Simulation summary

compound & space group & functional & remark & result & expt. \\
\hline
chalcopyrite CdSiP2 & - & HSE06 & the highest of several in any direction & zone-centre longitudinal optic mode frequency 515 1/cm & - \\
perovskite MnEuO3 & - & RPBE & - & B0 147 GPa & bulk modulus 185 GPa (orthorhombic, 298 K, Birch-Murnaghan fit, K0' free, high-pressure synchrotron XRD) \\
A15 Mo3Si & Pm-3n & vdW-DF-cx & - & second-order elastic constant C33 499 GPa; second-order elastic constant C44 116 GPa; second-order elastic constant C66 116 GPa & C44 130 GPa (single crystal, nanoindentation) \\
fluorite CdF2 & - & vdW-DF-cx & - & ΔEf -2.2 eV per atom & formation enthalpy -700.4 kJ/mol (298 K, fluorine bomb calorimetry) \\
zinc-blende GaSb & - & r²SCAN0 & - & cell parameter a 6.096 Å & a = 6.09 Å (single crystal, 300 K) \\
Sr(NO3)2 & Pa-3 & SCAN & - & ΔEf -1.2 eV per atom & formation enthalpy -976.6 kJ/mol (298 K) \\
Tl3AsSe3 & R3m & PBE0 & - & cell parameter a 10.152 Å; unit cell dimension c 7.235 Å & a = 9.87, c = 7.094 Å (diffraction) \\
SrHI3O9 & P2_1/c & HSEsol & - & cell parameter a 6.948 Å; unit cell dimension b 15.925 Å; unit cell dimension c 7.299 Å; ∠(a, c) 93.08 degrees & - \\